Simulation summary

With r2SCAN, we obtain for Ra2PtPuO6 (space group Fm-3m, #225) an average volume per atom of 15 Å3/atom.

Calculations on C10H4I2O3 (space group P-1) with r2SCAN+rVV10 yield an average volume per atom of 13 Å3/atom. When C10H4I2O3 (P-1) is measured, the volume is 13.62 Å³/atom (100 K, diffraction).

Calculations on ZrFeB4 (space group Cmmm) with r2SCAN yield an average volume per atom of 9 Å3/atom.

With r2SCAN, we obtain for Sc3Ni8Ag (space group R3m, #160) an average volume per atom of 13 Å3/atom.

Calculations on CaRh2Sn (space group Fm-3m, #225) with r2SCAN yield an average volume per atom of 17 Å3/atom.

Calculations on Zr2Fe3Cu (space group P63/mmc, #194) with r2SCAN yield an average volume per atom of 15 Å3/atom.

Calculations on SrAgCuSe2 (space group C2/m, #12) with r2SCAN yield an average volume per atom of 23 Å3/atom.

Calculations on CsLaMnTe3 (space group Cmcm, #63) with r2SCAN+rVV10 yield an average volume per atom of 39 Å3/atom.

Calculations on MgRh3Al2 (space group P4/mmm, #123) with r2SCAN yield an average volume per atom of 14 Å3/atom.

With r2SCAN, we obtain for SrSO3 (strontium sulphite) (space group Pnma, #62) an average volume per atom of 14 Å3/atom.

With r2SCAN, we obtain for Li2CaCeF8 (space group I-4, #82) an average volume per atom of 12 Å3/atom.

With r2SCAN+rVV10, we obtain for Cs6H2Br3Cl (space group C2/m) an average volume per atom of 41 Å3/atom.

Calculations on K3YbSi2O7 (space group P63/mcm, #193) with r2SCAN yield an average volume per atom of 15 Å3/atom. Experiment gives it a volume of 15.13 Å³/atom (diffraction).

Calculations on Ca3Cu2Ga9 (space group Immm, #71) with r2SCAN yield an average volume per atom of 18 Å3/atom.

Calculations on Au6Zn7 (space group R-3m, #166) with r2SCAN yield an average volume per atom of 16 Å3/atom.

Calculations on Ba2ReO3N (space group Cmcm, #63) with r2SCAN yield an average volume per atom of 15 Å3/atom.